Computed values

Task: estimate the PET-MAD-S 1.6 (machine-learned potential) result for ZB indium monophosphide (+2.4% strain along [110], no Poisson relaxation).
Answer: energy difference ΔE with respect to the unstrained lattice 4.788 meV/atom and uniaxial stress (+ tensile, − compressive) 2.520 GPa

Task: estimate the HSE12 result for CoPd7 in Fm-3m.
Answer: minimum optical phonon frequency ω_min at the Γ point (imaginary modes negative) 89.00 cm^-1

Task: estimate the DFT-HSE06 result for orthorhombic CsRbAuP in Ama2, no. 40.
Answer: calculated band gap 1.6 eV

Q: What does DFT-PBEsol give for orthorhombic TiNbRu₄Al₂ in Pmm2, no. 25?
A: The average DOS within approximately ±0.2 eV of the Fermi level is 0.705 states/eV per atom, the VRH shear modulus G is 66.12 GPa, the Hill-averaged Young's modulus is 179.6 GPa, the Poisson's ratio νH in the Hill approximation is 0.358, the aggregate compressional wave velocity VP is 5.881 km s⁻¹ and the polycrystalline shear wave velocity is 2.763 km s⁻¹.

As measured, unstrained VB (Cmcm) has a volume of 9.43 Å³/atom (diffraction).
Task: estimate the AM05 result for CrB-type vanadium monoboride (-2.4% [010] uniaxial strain).
Answer: average volume per atom 9 Å^3/atom

Task: estimate the DFT-r2SCAN result for tetragonal TaIr₂Cu in I4/mmm, no. 139.
Answer: ρph(300 K) in the ab plane 18.06 μΩ-cm, ρph(300 K) along c 6.741 μΩ-cm, λep 0.326 and 300 K electron mean free path 8.872 nm

Experiment gives unstrained CdS (F-43m) a volume of 24.81 Å³/atom (diffraction).
Task: estimate the Stillinger-Weber (force field) result for zinc-blende cadmium(II) sulfide (-2% [110] uniaxial strain).
Answer: average volume per atom 25 Å^3/atom

Task: estimate the DFT-HSE06 result for Nb2Mo3 in R-3m (at 4 GPa).
Answer: minimum optical phonon frequency ω_min at the Γ point (imaginary modes negative) 211.1 cm^-1

Task: estimate the DFT-PBEsol result for cubic V₂MoCr in F-43m, no. 216 (+3% biaxial strain parallel to (001), zero out-of-plane strain).
Answer: minimum optical phonon frequency ω_min at the Γ point (imaginary modes negative) 221.2 cm^-1

Task: estimate the evGW0@r²SCAN result for orthorhombic Be₂Hg₂STe₃ in Pmm2, no. 25 ((001) plane strained biaxially by -2%).
Answer: calculated band gap 1.0 eV

Task: estimate the MVS result for MgMn2P2 in P-3m1.
Answer: magnetization M 0.9 μB per atom

Q: What does DFT-r2SCAN give for rhombohedral BaCa₈As₆ in R-3, no. 148?
A: The static dielectric constant is 15.